DFT-PBEsol run on AgAlGeO4 (space group I-4) (remark: without LO-TO splitting) finished: highest optical phonon frequency at Γ = 846 cm^-1
DFT-r2SCAN run on Sr2AuSb (space group Fm-3m) (remark: without LO-TO splitting) finished: highest optical phonon frequency at Γ = 119 cm^-1
PET-OMAD-S (machine-learned potential) run on monoclinic NaLi₃Be₂S₄ (space group Cm) (remark: without LO-TO splitting) finished: highest optical phonon frequency at Γ = 596 cm^-1
Stillinger-Weber (force field) run on rhombohedral CdZn₄S₂Te₃ (space group R3m), -1.6% equibiaxial strain in (101̄0) (remark: without LO-TO splitting) finished: highest optical phonon frequency at Γ = 424 cm^-1
DFT-PBEsol run on tetragonal Cs₂Na₂OIBr (space group I4mm) (remark: without LO-TO splitting) finished: highest optical phonon frequency at Γ = 294 cm^-1
MACE-MPA-0 (machine-learned potential) run on tetragonal Cr₂Mn₃Al (space group P4/mmm), (001) in-plane biaxial strain of +3%, no out-of-plane cell relaxation (remark: without LO-TO splitting) finished: highest optical phonon frequency at Γ = 248 cm^-1
DFT-PBEsol run on monoclinic zinc metavanadate (ZnV₂O₆) (space group C2) (remark: without LO-TO splitting) finished: highest optical phonon frequency at Γ = 985 cm^-1 [experiment: ZnV2O6 (C2/m): highest zone-centre phonon = 914 cm⁻¹ (powder, Raman)]
DFT-PBEsol run on tetragonal Mn₂FeAl₃ (space group P4/mmm), shear strain of +2.25% between the [001] and [110] directions (remark: without LO-TO splitting) finished: highest optical phonon frequency at Γ = 369 cm^-1
PET-OMat-S (machine-learned potential) run on tetragonal Ga₃In₂Bi₅ (space group I4̄m2), +2.4% equibiaxial strain in (100) (remark: without LO-TO splitting) finished: highest optical phonon frequency at Γ = 164 cm^-1
DFT-r2SCAN run on orthorhombic RbAuO₂ (space group Cmcm) (remark: without LO-TO splitting) finished: highest optical phonon frequency at Γ = 604 cm^-1
DFT-PBEsol run on trigonal Sn₄Si₃C (space group P3m1), (0001) in-plane biaxial strain of +2.25%, no out-of-plane cell relaxation (remark: without LO-TO splitting) finished: highest optical phonon frequency at Γ = 520 cm^-1
SevenNet-0 (machine-learned potential) run on SrThCl6 (space group R-3) (remark: doubtful: it relaxed to a cell whose proportions differ from the given one's by over 8%; without LO-TO splitting) finished: highest optical phonon frequency at Γ = 301 cm^-1